formula, space group, system, functional, remark, result, observed
AuCu2SbS4, No. 121, +2% uniaxial strain along [001], PBEsol, without LO-TO splitting, highest-frequency Γ mode without LO–TO splitting 300 1/cm, -
LiSr2CuO4, No. 123, on the lattice of LiSr2AgO4, PBEsol, without LO-TO splitting, highest-frequency Γ mode without LO–TO splitting 537 1/cm, -
Pt2B, P63/mmc, -, WC, -, mean density of states in a window of roughly ±0.2 eV centred on E_F 0.574 states/eV per atom, -
ordered Sc0.5Ga0.25Al0.25N, No. 156, -, PBEsol, -, compression modulus 164 GPa, -
ordered Mg2Si0.5Ge0.5O4, No. 216, -, MGGAC, -, directionally averaged hole effective mass (harmonic mean) 2.167 mₑ, -
La2YFe3Si6, No. 12, +3.38% shear strain between [100] and [010], r2SCAN, -, mean density of states in a window of roughly ±0.4 eV centred on E_F 0.701 states/eV per atom; ΔE vs. the undeformed cell 3.995 meV atom⁻¹; shear stress 2.214 GPa, -
TiNbCr4, F-43m, -, LDA, -, ΔH_f -0.10 eV/atom, -
Ca6Mg2O, Fm-3m, -, PBEsol, without LO-TO splitting, highest-frequency Γ mode without LO–TO splitting 252 1/cm, -
Li2ZrCl6, No. 148, -, r2SCAN+D3(BJ), doubtful, CBM effective mass 3.25 mₑ, -
Rh2CuGe, P4/mmm, -, PBEsol, -, ΔH_f -0.32 eV/atom, -
SnSi2Ge4C, No. 6, -, PET-MAD-S 1.6 (machine-learned potential), -, V/N 20.2 Å^3/atom, -
Na2ScO6I, No. 148, -, r2SCAN, -, CBM effective mass 0.70 mₑ, -
LiInS2, No. 140, -, r2SCAN, -, ΔH_f -0.93 eV/atom, -
GaAl4BAs6, No. 8, on the lattice of GaAl4BP6, PBEsol, doubtful, ε(0) 12.0, -
Zr6NiGa2, P-62m, at 2 GPa, optB88-vdW, -, computed bandgap energy 0.00 eV, -
RbO3Cl, P21/m, -, HSE06+BSE, -, binding energy E_b of the lowest-energy direct exciton 3.642 eV; optical gap (lowest bright exciton) 4.534 eV; n(589 nm) with excitonic effects 1.603, "RbO3Cl (R3m): refractive index = 1.572 (powder, at 589 nm, in the basal plane, grain immersion in white light)"
BaCa2Mg6Sb6, P-31m, -, HSE06, -, computed bandgap energy 1.44 eV, -
γ′-Ni3Al, -, -, r2SCAN, -, unit-cell edge length a 3.526 Å; density 7.690 g/cc; mean NN distance 2.494 Å; average bond length from Ni to its 12 closest atoms 2.494 Å, "a = 3.57 Å (L1_2 (γ'), 298 K, stoichiometric), density = 7.5 g/cm³"
Cu3Au-type PtCu3, -, +2.4% biaxial strain in the (001) plane, HSE06, -, mean density of states in a window of roughly ±0.2 eV centred on E_F 0.281 states/eV per atom; ⟨v_F⟩ 8.493 10⁵ m/s; ΔE vs. the undeformed cell 5.189 meV atom⁻¹; ⟨σ_∥⟩ (tension positive) 2.582 GPa, -
CaZnAgIn, F-43m, on the lattice of CaAuAgIn, HSE06, -, mean density of states in a window of roughly ±0.2 eV centred on E_F 0.257 states/eV per atom; ⟨v_F⟩ 10.68 10⁵ m/s, -
GaAl2BP4, R3m, -2.4% biaxial strain in the (0001) plane, r2SCAN, -, strain along the (0001) plane normal 1.077 %, -
Zn7S2Se3Te2, No. 160, -, r2SCAN+rVV10, -, computed E_g (direct) 0.826 eV, -
TiV3, No. 123, on the lattice of TiNb3, LDA, -, net magnetization 0.00 μ_B/atom, -
TiRh2Al3, No. 123, +1.5% biaxial strain in the (001) plane, HISS, -, V/N 14.1 Å^3/atom, -